Calculations on tin monophosphide (SnP) [I4mm] with PET-MAD-S 1.6 (machine-learned potential) yield a formation energy per atom of -0.02 eV per atom.

Calculations on GaIn₅PAs₅ [P3m1] with PBEsol yield a formation energy per atom of -0.20 eV per atom.

With r2SCAN, we obtain for Al₂MgN₂F₂ [F-43m] a formation energy per atom of -1.96 eV per atom.

Calculations on Al₈N₅P₃ [P3m1] with SevenNet-0 (machine-learned potential) (remark: doubtful: it includes the strain energy of another functional's geometry) yield a formation energy per atom of -0.48 eV per atom.

With r2SCAN, we obtain for PtNbS₄ [P2/m] (remark: doubtful: it includes the strain energy of another functional's geometry) a formation energy per atom of -0.68 eV per atom.

Calculations on WNbS₄ [Cm] with optB88-vdW yield a formation energy per atom of -1.19 eV per atom.

With PBEsol, we obtain for B2 FeCo a formation energy per atom of -0.04 eV per atom.

Calculations on HgTlCl₃ [Pm-3m] with PET-MAD-S 1.6 (machine-learned potential) yield a formation energy per atom of -0.91 eV per atom.

Calculations on TaLaP₂Cl₂ [R-3m] with PBE yield a formation energy per atom of -0.69 eV per atom.

Calculations on perovskite-type Mn₄C [Pm-3m] with PET-OMat-S (machine-learned potential) yield a formation energy per atom of -0.05 eV per atom.

Measurements on Sn4Pd (Ccce) find a formation enthalpy of -135 kJ/mol. With PBE, we obtain for Sn₄Pd [Ccce] a formation energy per atom of -0.23 eV per atom.

Calculations on ZnSnSeTe [P3m1] with PBE yield a formation energy per atom of -0.33 eV per atom.

With PBE+D3, we obtain for Sn₃C₂Ge [Cm] a formation energy per atom of 0.81 eV per atom.

With MACE-MPA-0+D3(BJ) (machine-learned potential), we obtain for Mo₂S₃Se [Pmn2₁] a formation energy per atom of -0.91 eV per atom.

In the lab, LaOF (R-3m) shows a formation enthalpy of -1211 kJ/mol (powder, 298 K, oxide melt drop solution calorimetry). Calculations on tetragonal lanthanum oxyfluoride with SevenNet-0 (machine-learned potential) yield a formation energy per atom of -3.89 eV per atom.

Calculations on MgZnBr₂I₂ [Pmm2] with MACE-MPA-0+D3(BJ) (machine-learned potential) yield a formation energy per atom of -1.24 eV per atom.